First-principles data

crystal	space group	theory	volume [Å³/atom]	experiment
ordered Ba0.5Sr0.5TiO3	#44	revPBE	13.3	-
Sc6In2CN	#225	SevenNet-l3i5 (machine-learned potential)	18.4	-
ordered PbHf0.5Zr0.5O3	#99	SevenNet-0 (machine-learned potential)	14.9	-
D022 TaPd3	#139	SevenNet-0 (machine-learned potential)	15.6	volume 15.01 Å³/atom (diffraction)
Li3Cu2Cl5	#12	MACE-MPA-0 (machine-learned potential)	21.0	-
ordered ZrScIn0.5Ga0.5	#187	MACE-MPA-0 (machine-learned potential)	21.5	-
CuPt-ordered Al0.5Ga0.5As	-	DFT (PBEsol)	23.0	-
Mo2Fe	#69	PET-OMat-S (machine-learned potential)	14.4	-
ordered Sc0.8In0.2N	#139	PET-OMat-S (machine-learned potential)	11.8	-
Si2GeO6	#21	DFT (r2SCAN)	14.5	-
VSiC2	P3m1	MACE-MPA-0 (machine-learned potential)	11.0	-
HgPb3S4	#221	PET-OMat-S (machine-learned potential)	25.9	-